First-principles data

When trigonal In₂AlAs₃ (11-20) [P3m1] (4.3 Å film) is calculated with HSEsol, the theoretical energy band gap is 2.32 eV. We ran GLLB-SC on beta-zinc diphosphide (0 0 1) (11.2 Å film) and found that its theoretical energy band gap is 0.72 eV. In experiments on bulk ZnP2 (beta, monoclinic, P21/c), the band gap is 1.6 eV (exciton optical spectroscopy).